DFT results

La2Ni3Ge (lanthanum nickel germanide) in P-6m2, no. 187 by DFT-r2SCAN → average volume per atom 20 Å³/atom
tetragonal zircon BiVO4 in I41/amd by DFT-r2SCAN → average volume per atom 14 Å³/atom; vs experiment: volume = 14.63 Å³/atom (diffraction)
lead bismuth oxyiodide in I4mm, no. 107 by r²SCAN+rVV10 → average volume per atom 22 Å³/atom
intermetallic Zr6Tc5Au in P-3m1, no. 164 by DFT-r2SCAN → average volume per atom 18 Å³/atom
ScTi2N3 (scandium titanium nitride) in Immm, no. 71 by DFT-r2SCAN → average volume per atom 10 Å³/atom
ZnIn2SnP4 (zinc indium tin phosphide) in I-42m, no. 121 by DFT-r2SCAN → average volume per atom 24 Å³/atom
Gd2GaAsO7 in Imma, no. 74 by DFT-r2SCAN → average volume per atom 12 Å³/atom
Pd3B (palladium boride) in C2/m, no. 12 by DFT-r2SCAN → average volume per atom 13 Å³/atom; vs experiment: Pd3B (Pnma): volume = 12.49 Å³/atom (diffraction)
rock-salt barium telluride in Fm-3m, no. 225 by r²SCANh → average volume per atom 44 Å³/atom; vs experiment: volume = 42.62 Å³/atom (diffraction)
tetragonal TaRu by DFT-r2SCAN → average volume per atom 16 Å³/atom; vs experiment: volume = 15.37 Å³/atom (diffraction)
Rb2WO4 in C2/m by DFT-HSE06 → average volume per atom 21 Å³/atom; vs experiment: volume = 20.38 Å³/atom (diffraction)
intermetallic Zr3Ga5 in Cmcm, no. 63 by revTPSS → average volume per atom 17 Å³/atom
Sc3Te4 (scandium telluride) in R3m, no. 160 by vdW-DF-cx → average volume per atom 28 Å³/atom
Zr3AlO (zirconium aluminum oxide) in Pm-3m, no. 221 by DFT-PBEsol → average volume per atom 17 Å³/atom
FeZrSbO6 in P312, no. 149 by DFT-r2SCAN → average volume per atom 12 Å³/atom
chromium tetraboride in Pnnm, no. 58 by DFT-r2SCAN → average volume per atom 7 Å³/atom; vs experiment: CrB4 (Immm): volume = 7.45 Å³/atom (diffraction)
irarsite (IrAsS) in P213, no. 198 by DFT-r2SCAN → average volume per atom 16 Å³/atom
InSe3 (indium selenide) in P1, no. 1 by rev-vdW-DF2 → average volume per atom 29 Å³/atom
Sr3PuO6 in R-3 by DFT-r2SCAN → average volume per atom 17 Å³/atom
Bi2ScS4Br in C2/m by r²SCAN+rVV10 → average volume per atom 24 Å³/atom
LiIn4AlSe8 (lithium indium aluminum selenide) in P-42m, no. 111 by r²SCAN+rVV10 → average volume per atom 27 Å³/atom
Cu2CdGeSe2S2 in Pmn21 by DFT-r2SCAN → average volume per atom 21 Å³/atom
In5Te6 (indium telluride) in R-3m, no. 166 by r²SCAN+rVV10 → average volume per atom 31 Å³/atom
CaCuSF in P4/nmm by DFT-HSE06 → average volume per atom 15 Å³/atom